Compound & Space group & Case & expt. & Functional & Formation energy [eV atom⁻¹] \\
\hline
Ba₃Te₄O₁₁ & P1̄ & - & - & DFT (r2SCAN) & -1.95 \\
LaBi₃O₄Br₄ & C2/m & - & - & r2SCAN+rVV10 & -1.81 \\
TiIrZn & P3̄m1 & - & - & DFT (r2SCAN) & -0.59 \\
Ba4TiNb9O18 & P4/mmm & - & - & DFT (r2SCAN) & -2.85 \\
Mo₂₀B₁₁Cl & P422 & no spin & - & DFT (r2SCAN) & -0.23 \\
SrNdCuS₃ & Pnma & - & - & DFT (r2SCAN) & -1.92 \\
Zn₃Al₂S₆ & C2 & - & - & DFT (r2SCAN) & -1.11 \\
NaZn11 & I41/amd & - & - & DFT (r2SCAN) & -0.08 \\
Ca3Zr2O7 & Cmcm & - & - & DFT (r2SCAN) & -3.48 \\
ordered Ga₀.₅Al₀.₅Sb & R3m & - & - & r2SCAN+rVV10 & -0.21 \\
rocksalt YC & - & no spin & - & DFT (r2SCAN) & -0.08 \\
rutile TiO₂ & P4₂/mnm & - & formation enthalpy = -3.26 eV/atom (rutile, 298.15 K) & DFT (r2SCAN) & -3.33 \\
C₂H₄O₂SeS & Pc & - & - & r2SCAN+rVV10 & -0.32 \\
Ba₃NiO₄ & R3̄ & - & - & r2SCANh & -2.42 \\
ordered Rh₂W₀.₈₇₅Mo₀.₁₂₅O₆ & Fmmm & - & - & DFT (r2SCAN) & -1.52 \\
La₃N₂ & P3̄m1 & - & - & r2SCAN+D4 & -1.29 \\
NaBi₃Se₅ & C2/m & - & - & r2SCAN+rVV10 & -0.61 \\
stannite-type CuZn₂InS₄ & - & - & - & HSE06+D3 & -0.79 \\
ThP & Fm3̄m & - & formation enthalpy = -83.2 kcal/mol (single crystal, 298 K) & DFT (r2SCAN) & -1.74 \\
ZB GaAs & - & - & formation enthalpy = -74 kJ/mol (zincblende) & r2SCAN+rVV10 & -0.44 \\
Nd₂MnGaO₆ & P2₁/c & - & - & hybrid DFT (HSE06) & -2.75 \\
MgHg4Te5 & I-4m2 & - & - & HSE06+D3 & -0.35 \\
Sr₁₁CdV₂₄O₇₂ & Pm & - & - & DFT (r2SCAN) & -2.77 \\
Ca₂PdAl₃ & Cm & - & - & DFT (r2SCAN) & -0.53 \\
Hf3Ru3SiAs2 & P-62m & - & - & DFT (r2SCAN) & -0.95 \\
CaSnSiO5 & C2/c & - & - & r2SCAN+rVV10 & -2.81 \\
Ba₄LaO₅ & I4 & - & - & DFT (r2SCAN) & -2.83 \\
Ag₈Cu₈Zn₇HfSn₈Se₃₂ & P1 & - & - & r2SCAN+rVV10 & -0.43 \\
Hg₄MnTe₄Se & I4̄ & - & - & DFT-PBEsol & -0.11 \\
TaVW & I4mm & - & - & DFT (r2SCAN) & -0.04 \\
YAu2 & I4/mmm & - & formation enthalpy = -253.8 kJ/mol (high-temperature direct synthesis calorimetry) & r2SCAN+rVV10 & -0.91 \\
Ge5TeSe4 & C2/m & - & - & r2SCAN+rVV10 & -0.13 \\